DFT results

| Formula | Space group | Case | Functional | Remark | Result | expt. |
|---|---|---|---|---|---|---|
| TiIrCoRu | F-43m | - | PBEsol | - | ΔHf -0.04 eV atom⁻¹ | - |
| CaTiN2 | Pmmn | - | PET-OMat-S (machine-learned potential) | - | G_VRH 48.95 GPa; E_VRH 129.3 GPa; Poisson's ratio (Hill) 0.321; longitudinal sound speed in the polycrystalline material 7.253 km s⁻¹; S-wave velocity of the polycrystalline material 3.723 km s⁻¹; Debye temperature derived from elastic moduli 519.7 K | - |
| Al3GaO4 | C2 | - | HSE06+BSE | - | binding energy Eb of the lowest-energy direct exciton 0.672 eV; EX (lowest bright state) 3.010 eV; energy at which optical absorption first reaches 10 per micrometre 2.845 eV; power reflection coefficient at 589 nm 15.73 %; refractive index at 589 nm 2.314 | - |
| MgHgZn2TeSe3 | Cm | Cm-ordered, unlike-pair fraction 67% | HSE06 | - | cell volume per atom 26.9 Å³/atom | - |
| AuS2Cl | C222_1 | [100] axis strained by +1%, remaining dimensions unchanged | r²SCAN+D3(BJ) | - | energy at which optical absorption first reaches 10 per micrometre 1.503 eV; power reflection coefficient at 589 nm 46.49 %; refractive index at 589 nm 3.482; k (589 nm) 2.437; refractive index at 193 nm 1.986; k (193 nm) 1.255 | - |
| Cd3ZnS3Te | P3m1 | +1% [11-20] uniaxial strain | N12 | - | cell volume per atom 25.6 Å³/atom | - |
| Hf3TiRh4Si4 | P-1 | - | PBEsol | - | ΔHf -1.09 eV atom⁻¹ | - |
| Al6AsP5 | Cm | - | PBEsol | doubtful | CBM effective mass 0.31 m_0 | - |
| Pt5ZnAl2 | Cmmm | - | PET-OMat-S (machine-learned potential) | - | cell volume per atom 14.8 Å³/atom | - |
| Ni2Ag3 | I4/mmm | - | PBEsol | - | compression modulus 144 GPa | - |
| BaTi2SnO6 | P4/mmm | - | HSEsol | - | energy at which optical absorption first reaches 10 per micrometre 3.629 eV; power reflection coefficient at 589 nm 20.39 %; refractive index at 589 nm 2.646; k (589 nm) 0.000; refractive index at 193 nm 2.237; k (193 nm) 1.794 | - |
| Y2Ir6B | Fm-3m | under biaxial strain of +2% in the (001) plane | PET-MAD-S 1.6 (machine-learned potential) | - | E_strained − E_unstrained 13.96 meV/atom; mean in-plane stress (negative in compression) 6.893 GPa | - |
| Ti4Ir2Si3Ge | Amm2 | - | r²SCAN | - | theoretical density 8.215 g/cm3; mean distance to the closest neighbouring atom 2.461 Å; lattice parameter a 3.919 Å; b-axis length 8.729 Å; c-axis length 8.660 Å; mean Ir-site bond distance (CN = 4) 2.384 Å | - |
| BaAgSbO4 | P-42c | - | SevenNet-0+D3(BJ) (machine-learned potential) | - | cell volume per atom 23.5 Å³/atom | - |
| theta-Al2O3 | C2/m | under +3.38% shear between [100] and [010] | r²SCAN | - | calculated Eg^dir 5.854 eV | unstrained Al2O3 (corundum (alpha), R-3c): optical gap 8.8 eV (300 K, optical spectroscopy) |
| Sc3Cu4 | I4/mmm | -0.8% biaxial strain in the (001) plane | GAM | - | DOS near EF (about ±0.2 eV) 0.832 states/eV per atom; spin polarization P close to the Fermi level 13.75 %; maximum atom-resolved spin moment 0.131 Bohr magnetons | - |
| Hg2Cd2S3Te | Cm | - | PBEsol | - | power reflection coefficient at 589 nm 27.98 %; refractive index at 589 nm 3.067; k (589 nm) 0.703; refractive index at 193 nm 2.028; k (193 nm) 1.754 | - |
| CdHg5Te6 | P3m1 | - | r²SCAN | - | lattice parameter a 4.652 Å; c-axis length 22.77 Å; theoretical density 7.321 g/cm3; mean distance to the closest neighbouring atom 2.845 Å | - |
| MoRuIrO6 | P-3m1 | under 6 GPa pressure | PBEsol | doubtful: the cell isn't fully relaxed | net magnetic moment μ 0.19 μB/atom | - |
| Pd5Ag2Te | I4mm | - | vdW-DF-C09 | - | DOS near EF (about ±0.2 eV) 0.527 states/eV per atom | - |
| Ir4HgIn3 | P4/mmm | - | r²SCAN | - | theoretical density 16.12 g/cm3; mean distance to the closest neighbouring atom 2.791 Å; lattice parameter a 4.565 Å; c-axis length 6.493 Å; average first-shell bond length around the In site 2.882 Å | - |
| Ga5Al3N5As3 | Pm | - | PET-OMat-S (machine-learned potential) | - | G_VRH 38.96 GPa; E_VRH 100.7 GPa; Poisson's ratio (Hill) 0.292; longitudinal sound speed in the polycrystalline material 5.278 km s⁻¹; S-wave velocity of the polycrystalline material 2.861 km s⁻¹; Debye temperature derived from elastic moduli 378.8 K | - |
| Pt7Al | Fm-3m | - | PBEsol | - | longitudinal sound speed in the polycrystalline material 4.386 km s⁻¹; S-wave velocity of the polycrystalline material 2.004 km s⁻¹; Debye temperature derived from elastic moduli 273.7 K | - |
| Cu3Mg | Pm-3m | in the unit cell of Cu3Ag | SevenNet-0 (machine-learned potential) | - | G_VRH 29.28 GPa; E_VRH 79.48 GPa; C11 111.9 GPa; C12 83.42 GPa; C44 47.22 GPa; Poisson's ratio (Hill) 0.357 | - |
| BS | P6_3/mmc | - | r²SCAN+rVV10 | - | theoretical density 3.286 g/cm3; mean distance to the closest neighbouring atom 2.216 Å; lattice parameter a 3.040 Å; c-axis length 5.413 Å; minimum distance from B to any other atom 2.216 Å | - |
| CdSnZn2O4 | P2/m | - | PBEsol | - | cell volume per atom 12.0 Å³/atom | - |
| LaZnAlGaSn | P4mm | - | r²SCAN | - | DOS near EF (about ±0.4 eV) 0.443 states/eV per atom | - |
| HfNb3N2 | P4mm | - | r²SCAN | - | compression modulus 217 GPa | - |
| C6Al2Cl10N2S4 | P-1 | - | r²SCAN+D3(BJ) | - | cell volume per atom 21.8 Å³/atom | volume 22.63 Å³/atom (293 K, diffraction) |
| 1T-PtS2 | - | under +6.75% shear between [11-20] and [0001] | optB88-vdW | doubtful | harmonic average of the effective mass of holes over crystal directions 0.459 m_0 | - |
| C2H4N2S2 | P21/c | at 3 GPa | r²SCAN+D3(BJ) | - | cell volume per atom 10.5 Å³/atom | - |
| Ba2Au2AsSb | P-6m2 | - | MACE-MPA-0 (machine-learned potential) | - | cell volume per atom 29.9 Å³/atom | - |